DFT results

## monoclinic K2TiBr4I2 (space group C2/m), P = 1.5 GPa
DFT-HSE06 results
atomic volume: 32.3 Å³/atom

## monoclinic manganese iodide (space group C2/m)
PBEsol+DMFT results
largest persistent d-electron local moment in the paramagnet: 4.876 μ_B
instantaneous d-shell moment (maximum over sites): 4.888 μ_B

## triclinic C4H5N3O2 (space group P1), P = 6 GPa
rVV10 results
atomic volume: 7.7 Å³/atom
experimental value: C4H5N3O2 (P1) at ambient pressure: volume 9.69 Å³/atom (105 K, diffraction)

## orthorhombic KAlTe2 (space group Cccm)
DD-r²SCANH results
calculated band-gap energy: 2.95 eV

## cubic RhSn (space group Pm-3m)
DFT-r2SCAN results
atomic volume: 17.0 Å³/atom
experimental value: RhSn (P213): volume 16.90 Å³/atom (diffraction)

## tetragonal Mo3Pd2 (space group I4/mmm)
PET-OMAD-S (machine-learned potential) results
arithmetic mean of the Voigt and Reuss shear moduli: 36.34 GPa
E_VRH: 103.9 GPa
C11: 443.7 GPa
C12: 131.9 GPa
C13: 177.3 GPa
C33: 369.6 GPa

## rhombohedral C2GeSi (space group R3m), biaxially strained by -2% in the (0001) plane
rev-vdW-DF2 results
electronic density of states near the Fermi level (within about 0.2 eV): 0.219 states/eV per atom
energy difference ΔE with respect to the unstrained lattice: 12.69 meV/atom
direction-averaged in-plane stress σip (positive for tension): -8.538 GPa

## RuPN (space group Pmn21), Pmn21 order
DFT-r2SCAN results
atomic volume: 11.5 Å³/atom

## Zr4S2Se5Te (space group P3m1), -1.5% biaxial strain in the (0001) plane, other dimensions held
rev-vdW-DF2 results
electronic density of states near the Fermi level (within about 0.4 eV): 0.220 states/eV per atom
energy difference ΔE with respect to the unstrained lattice: 4.958 meV/atom
direction-averaged in-plane stress σip (positive for tension): -2.107 GPa

## rhombohedral Y2IrPd3 (space group R-3m)
DFT-PBEsol results
remark: without LO-TO splitting
top zone-centre optical mode: 277 cm⁻¹

## orthorhombic InGaN2 (space group Cmmm)
DFT-PBEsol results
ΔHf: 1.04 eV atom⁻¹

## orthorhombic Ag3Pd3InSb (space group Imm2)
vdW-DF3-opt2 results
electronic density of states near the Fermi level (within about 0.2 eV): 0.380 states/eV per atom

## rhombohedral lithium thioantimonite (space group R-3), +2% (0001) biaxial strain, out-of-plane dimension fixed
DFT (LDA) results
calculated band-gap energy: 2.13 eV

## rhombohedral TiSnZrS3Se3 (space group R3)
rev-vdW-DF2 results
calculated band-gap energy: 0.00 eV

## cubic Ag3SO4F (space group P-43m)
DFT (LDA) results
ΔHf: -1.05 eV atom⁻¹

## Mn2GeBr6 (space group P-31m)
SOGGA11-X results
calculated band-gap energy: 5.64 eV

## tetragonal CaYPd4Si2P2 (space group P4mm), uniaxial [110] strain of +3%
HSE12 results
calculated band-gap energy: 0.00 eV

## hexagonal Ti3Co3Si2Ge (space group P-6)
MGGAC results
electronic density of states near the Fermi level (within about 0.2 eV): 0.643 states/eV per atom

## tetragonal Nb4TaC5 (space group I4/m)
HSEsol+SOC results
electronic density of states near the Fermi level (within about 0.2 eV): 0.287 states/eV per atom

## tetragonal BGO (space group I4/mmm), uniaxial [110] strain of +4.5%
SCAN results
strong-absorption onset (α = 10 μm⁻¹): 4.007 eV
reflectance R at λ = 589 nm: 19.64 %
refractive index at 589 nm: 2.592
optical extinction coefficient at a wavelength of 589 nm: 0.003
refractive index at 193 nm: 2.415
optical extinction coefficient at a wavelength of 193 nm: 1.685
experimental value: unstrained Bi4Ge3O12 (eulytine, I-43d): refractive index 2.07 (single crystal, 298 K)

## tetragonal La2TbAg (space group P4/mmm)
MACE-MPA-0 (machine-learned potential) results
remark: without LO-TO splitting
top zone-centre optical mode: 94 cm⁻¹

## cubic LaAg5 (space group F-43m)
DFT-r2SCAN results
unit-cell parameter a: 7.890 angstrom
ρ: 9.170 g/cc
average distance from each atom to its closest neighbor: 2.935 angstrom

## cotunnite HfO2 (space group Pnma), +1.5% biaxial strain in the (001) plane
GLLB-SC results
effective mass of electrons: 0.90 m_0

## Mg5Ag6Al (space group Immm), on the lattice of Mg5Ag6In
DFT-PBEsol results
θD from elastic constants: 271.0 K

## Ni3Te4 (space group R-3m)
DFT-r2SCAN results
calculated band-gap energy: 0.00 eV

## monoclinic Zn6SSeTe4 (space group Cm)
DFT-r2SCAN results
compression modulus: 32 GPa

## triclinic Cd4Hf3SnO12 (space group P-1), uniaxial [001] strain of -1.5%
DFT-PBEsol results
median photon energy of the optical transitions: 7.459 eV
energy difference ΔE with respect to the unstrained lattice: 2.347 meV/atom
axial stress under uniaxial loading (tensile positive): -3.901 GPa

## rhombohedral Al3S2 (space group R-3m)
DFT-PBEsol results
atomic volume: 16.8 Å³/atom

## orthorhombic SrCaLu4O8 (space group Amm2)
DFT-PBEsol results
atomic volume: 13.6 Å³/atom

## tetragonal neodymium cuprate (space group I4/mmm)
DFT-HSE06 results
remark: doubtful
largest atomic spin magnetic moment: 2.822 μ_B
experimental value: ordered moment 1.3 μB (for Nd, 0.4 K, neutron diffraction)

## trigonal RuCuCo (space group P3m1)
DFT-PBEsol results
ΔHf: 0.19 eV atom⁻¹

## orthorhombic RbBiH6 (space group Pmmm), P = 2.5 GPa
r²SCAN+D3(BJ)-ATM results
calculated band-gap energy: 0.00 eV